DFT results

crystal; space group; case; method; remark; result; experiment
Li2UF8; I4/mmm; -; r2SCAN meta-GGA; -; harmonic mean of the directional hole effective masses 2.811 m0; -
orthorhombic C2N2Se; Cmce, No. 64; -; r2SCAN+D3(BJ); -; harmonic mean of the directional hole effective masses 1.687 m0; -
TiSHCl; R3m; +0.8% biaxial strain in the (0001) plane; TM; -; harmonic mean of the directional hole effective masses 1.085 m0; -
orthorhombic Ca3SnF2; Cmcm, No. 63; under 1.5 GPa; SG4; doubtful; harmonic mean of the directional hole effective masses 1.801 m0; -
hexagonal ZnTe; P6_3mc, No. 186; (11-20) in-plane biaxial strain of +1.5%; GGA-PBEsol; -; "harmonic mean of the directional hole effective masses 0.217 m0; elastic strain energy 3.256 meV per atom; mean in-plane stress σ∥ (positive = tensile) 1.421 GPa"; unstrained ZnTe (zincblende, F-43m): hole mass 0.6 m_e
trigonal Mg5HgS4Te2; P3m1, No. 156; -; GGA-PBEsol; -; "harmonic mean of the directional hole effective masses 0.445 m0; G_VRH 13.93 GPa; polycrystalline Young's modulus (Hill) 38.13 GPa; elastic stiffness c11 70.57 GPa; elastic stiffness c12 40.21 GPa"; -
monoclinic C4H4O2; P2_1, No. 4; -; r2SCAN+rVV10; doubtful; harmonic mean of the directional hole effective masses 2.912 m0; -
PbGe2SeTe2; I4/mmm; -; SOGGA11; doubtful; harmonic mean of the directional hole effective masses 0.196 m0; -
triclinic ordered SrPb2O2Br0.5Cl1.5; P1, No. 1; (001) in-plane biaxial strain of -3%; r2SCAN+rVV10; -; "harmonic mean of the directional hole effective masses 2.058 m0; elastic strain energy 8.605 meV per atom; mean in-plane stress σ∥ (positive = tensile) -1.844 GPa"; -
C2H8CdN2O4Te2; P21/c; at 8 GPa; r2SCAN meta-GGA; -; harmonic mean of the directional hole effective masses 1.367 m0; -
monoclinic P2WO6; C2/m, No. 12; -; r2SCAN meta-GGA; doubtful; harmonic mean of the directional hole effective masses 2.322 m0; -
monoclinic TiS3; P2_1/m, No. 11; shear strain of +4.5% between the [010] and [001] directions; GLLB-SC; -; harmonic mean of the directional hole effective masses 0.712 m0; unstrained TiS3 (P21/m): hole mass 0.37 m_e (along a, nano-ARPES)